First-principles data

| crystal | symmetry | functional | remark | result | experiment |
|---|---|---|---|---|---|
| hcp thulium | - | revPBE+D3 | - | isotropic shear modulus 33.3 GPa; isotropic Young's modulus 80.9 GPa; isotropic Poisson's ratio 0.213; elastic constant C11 92.1 GPa; elastic constant C12 27.3 GPa; elastic constant C13 21.7 GPa | shear modulus = 30.5 GPa (hexagonal), Young's modulus = 74 GPa (hcp, 300 K), Poisson's ratio = 0.213 (hcp, 300 K), C11 = 92.5 GPa (ultrasonic velocities at room temperature), C12 = 33.5 GPa (ultrasonic velocities at room temperature) |
| sanmartinite (zinc tungsten oxide) | - | r2SCAN, corrected for spin-orbit coupling | - | formation energy -2.1 eV/atom | formation enthalpy = -2.134 eV/atom (298 K) |
| monoclinic Ga4SnSe7 | Pc | HSE06, corrected for spin-orbit coupling | - | calculated band gap 2.5 eV | band gap = 2.55 eV |
| fluorite-type AuGa2 | - | revTPSS | - | lattice constant a 6.078 Å | a = 6.079 Å (polycrystal, X-ray diffraction) |
| half-Heusler hafnium nickel stannide | F-43m | r2SCAN+rVV10 | - | bulk modulus 142 GPa | - |
| trigonal Rb3Sb2Br9 | P-3m1 | rVV10 | - | volume 36 Å³/atom | volume = 37.89 Å³/atom (diffraction) |
| orthorhombic Pb3(B3O7)(NO3) | Pnma | AM05 | - | volume 14 Å³/atom | volume = 13.46 Å³/atom (293 K, diffraction) |
| ErPt3 | Pm-3m | optB86b-vdW | - | formation energy -1.1 eV/atom | formation enthalpy = -374.4 kJ/mol (powder, direct synthesis calorimetry) |
| tetragonal terbium(III) phosphate (TbPO4) | I4_1/amd | SCAN | - | isotropic shear modulus 56.4 GPa; isotropic Young's modulus 151 GPa; isotropic Poisson's ratio 0.335; elastic constant C11 277 GPa; elastic constant C12 29.7 GPa; elastic constant C13 105 GPa | - |
| beta-MnS | F-43m | vdW-DF-cx | - | lattice constant a 5.408 Å | a = 5.606 Å (β, B3) |
| magnesium aluminium oxide spinel | Fd-3m | rev-vdW-DF2 | without LO-TO splitting | highest zone-center phonon frequency 744 cm-1 | highest zone-centre phonon = 768 cm⁻¹ (cubic spinel, single crystal, confocal Raman) |
| EuWO4 | I41/a | PBE | - | net magnetic moment 1.2 μB/atom | - |
| monoclinic WAl4 | Cm | vdW-DF3-opt2 | - | lattice constant a 5.260 Å; lattice constant b 17.757 Å; lattice constant c 5.226 Å; cell angle β 100.08 degrees | - |
| zinc-blende GaSb | F-43m | PBEsol, Reuss's bound at 300 K, on the crystal relaxed again in that | - | bulk modulus 50 GPa | bulk modulus = 56.1 GPa (4-coordinated) |
| tetragonal Li2TiGeO5 | P4/nmm | B3LYP | - | electronic permittivity 3.29 | - |
| zinc-blende ZnSe | - | OFR2 | - | volume 22 Å³/atom | volume = 22.55 Å³/atom (diffraction) |